With Ziman's formula (on r²SCAN's electron-phonon coupling, with PBEsol's spin-orbit correction), we obtain for Rh3GaBi2 (P-62m) (spin-orbit: if heavy) a phonon-limited TCR at 300 K (r2SCAN, including any SOC correction) of 0.346 % per K.
Calculations on Rb2NiZn6 (P321) with DFT-PBEsol yield a density of 4.29 g/cm^3 and a D(E_F) of 0.47 per eV per atom.
Calculations on CsDy3Se5 (Pnma) with r²SCAN+rVV10 yield a volume of 30.7 Å³/atom.
With DFT-r2SCAN, we obtain for Hf3Ru3As2P (P-62m) a net magnetization of 0.00 μB/atom.
Calculations on RuI3 (Pmmn) with r²SCAN+rVV10 with independent particles and HSE06's gap yield a difference in optical absorption threshold between polarizations of 0.12 eV, an electronic contribution to the relative permittivity at the independent-particle level of 8.52, a maximum theoretical power conversion efficiency (PCE) of a solar absorber layer 30 nm thick of 11.6 % and an α at λ = 589 nm of 8.63 per μm.
With DFT-r2SCAN, we obtain for the (10-1) surface of TiSi39C40 (Pm) (remark: may be polar) a surface formation energy of 3.92 J/m2.
Calculations on Sb3Se2 (C2/m) with r²SCAN+rVV10 yield a density of 6.02 g/cm^3, an E_compound − E_competing phases of 8 meV/atom and a cohesive energy of 2.92 eV/atom.
With AMSET (r²SCAN's bands fitted to HSE06's, with spin-orbit coupling), we obtain for BaCa3Se4 (R-3m) (temperature: 300, bands: hse06, carriers: holes, doping: 19) a S (AMSET, p = 10¹⁹ cm⁻³, T = 300 K) of 259 uV/K.
In the lab, HfB2O5 (P21/c) shows a bulk modulus of 223 GPa (single crystal, synchrotron single-crystal X-ray diffraction in a diamond anvil cell). With DFT-r2SCAN, we obtain for HfB2O5 (P21) an incompressibility of 191 GPa.
Calculations on HfNb4N (P4/nmm) (spin-orbit: if heavy) with derived from Eliashberg theory (on r²SCAN's linear response, with PBEsol's spin-orbit correction) yield a pair-breaking current density in the absence of defects of 142 MA/cm².
Calculations on Zn3InPSe3 (R3m) (temperature: 300) with r²SCAN+rVV10 yield a phonon thermal conductivity along the c axis at 300 K from r2SCAN Boltzmann transport calculations of 11.73 W/(m K).
With DFT-r2SCAN, we obtain for RbGdHf2O6 (Cmc21) an elastic shear modulus of 88 GPa and a Young's modulus of 221 GPa.